Calculated properties

Sc₃AgGa₂ (P4/mmm) / r²SCAN / V/N 19.1 Å3/atom
Sc3Al2AgSe8 (R3m) / MACE-MPA-0 (machine-learned potential) / enthalpy of formation -1.20 eV per atom
HgSiF₆ (R3̄) / PBE0 (remark: without LO-TO splitting) / ω_max(Γ) 694 cm-1
SrCa2As2 (P-3m1) / HSE06 / calculated direct band gap 2.407 eV
BaSr₃Te₄ (Cmmm) / PET-MAD-S 1.6 (machine-learned potential) / V/N 39.0 Å3/atom
AlRhPdZn (F4̄3m) / HSE06 / lowest zone-center optical phonon frequency (negative if imaginary) 166.0 cm-1
Hf₂Ge (I4/mcm) / GGA-PBEsol / room-temperature resistivity 21.8 micro-ohm cm; vs measured: resistivity 40 μΩ cm (polycrystal, 293 K, four-probe)
AsSeCl (P21/m) / rVV10 / bulk modulus B 28 GPa
MgCd₃Pb₂O₈ (R3̄m) / GGA-PBEsol / enthalpy of formation -1.20 eV per atom
VNi₂Si₂ (I4/mmm) / PET-OMat-S (machine-learned potential) / bulk modulus B 179 GPa
Fe₂Pd₄CuPt (Cmmm) / vdW-DF-cx (remark: doubtful: it includes the strain energy of another functional's geometry) / alloy formation enthalpy from the I4/mmm parent compounds FePd₂Cu and FePd₂Pt 3.694 meV per atom
Pb₂SSe (C2/m) / HSE12s / calculated direct band gap 0.735 eV; vs measured: PbS0.5Se0.5 (alloy, Fm-3m): band gap 0.33 eV (300 K)
Mg₂CdTe₃ (Cmc2₁) / HSE06 / calculated direct band gap 2.712 eV
MgZn₄Te₅ (I4̄) / GGA-PBEsol / V/N 29.0 Å3/atom
NaScRuH₆ (F4̄3m), on the lattice of NaYRuH6 / r²SCAN / mean distance to the closest neighbouring atom 1.870 Å / Sc-site bond length averaged over the 12 nearest neighbours 2.473 Å
Be₂CdHgSe₄ (I4̄) / r²SCAN / V/N 22.3 Å3/atom
Ti₂TaSi₂ (P4/mbm) / r²SCAN / room-temperature resistivity 18.3 micro-ohm cm
AgAl₂AsSe₂ (I4̄m2) / BEEF-vdW / Hill shear modulus 20.66 GPa / aggregate Young's modulus Y (VRH) 54.86 GPa / single-crystal elastic constant C11 95.34 GPa / single-crystal elastic constant C12 22.15 GPa / single-crystal elastic constant C13 41.46 GPa
Hf₂Nb₂NiPd (P4mm) / GGA-PBEsol / density of states N(E) averaged over approximately EF ± 0.4 eV 0.804 states/eV per atom / alloy formation enthalpy from the P4/nmm parent compounds HfNbPd and HfNbNi 7.155 meV per atom
InVSe₂ (P6̄m2), +2.25% shear strain between [0001] and [1-100] / r²SCAN / density of states N(E) averaged over approximately EF ± 0.2 eV 0.554 states/eV per atom / average band velocity magnitude at EF 3.568 10⁵ m/s / E_strained − E_unstrained 0.450 meV per atom / shear stress σs 0.287 GPa
Pt₄AgTiCu₄ (Pmmm), -4.5% biaxial strain in the (100) plane / optB88-vdW / V/N 14.3 Å3/atom
Sc₂AsTe (P6₃/mmc) / AM05 (remark: doubtful: it includes the strain energy of another functional's geometry) / enthalpy of formation -1.40 eV per atom
SrFI (P4/nmm) / r²SCAN / enthalpy of formation -3.23 eV per atom
ScInAl₂N₄ (P4̄m2), +2.4% biaxial strain in the (001) plane / HSEsol / calculated energy band gap 3.03 eV